At the r2SCAN+D4 level, triclinic SiNH2Cl6 (P1) shows a theoretical energy gap of 3.30 eV. According to r2SCAN+U, triclinic BaYFe4O7 (P1) has a theoretical energy gap of 1.34 eV. According to hybrid DFT (HSE06), tetragonal KSrSb (P4/nmm) has a theoretical energy gap of 1.80 eV. At the GW (G0W0@HSE06) level, Rb2KNaS4 (C2) shows a theoretical energy gap of 4.56 eV. According to hybrid DFT (HSE06), hexagonal Mg3TeSeS (P6_3mc) has a theoretical energy gap of 1.49 eV. At the DFT-PBE level, hexagonal LiCa2N3 (P6_3/mmc) shows a theoretical energy gap of 0.00 eV. According to r2SCAN+U, orthorhombic MnPa2O6 (Cmcm) has a theoretical energy gap of 2.07 eV. According to hybrid DFT (HSE06), gamma-gallium(II) selenide has a theoretical energy gap of 1.98 eV. Experiment gives GaSe (R3m) a band gap of 2.1 eV (Photoluminescence). At the r2SCANh level, triclinic AgB3S5 (P1) shows a theoretical energy gap of 2.60 eV. At the HSEsol level, tetragonal CuGaBr4 (P-42c) shows a theoretical energy gap of 3.35 eV. At the PBE0 level, orthorhombic Rb7Mn8F23 (Amm2) shows a theoretical energy gap of 5.45 eV. According to DFT (r2SCAN), Nb6GaAl (Pm-3) has a theoretical energy gap of 0.00 eV.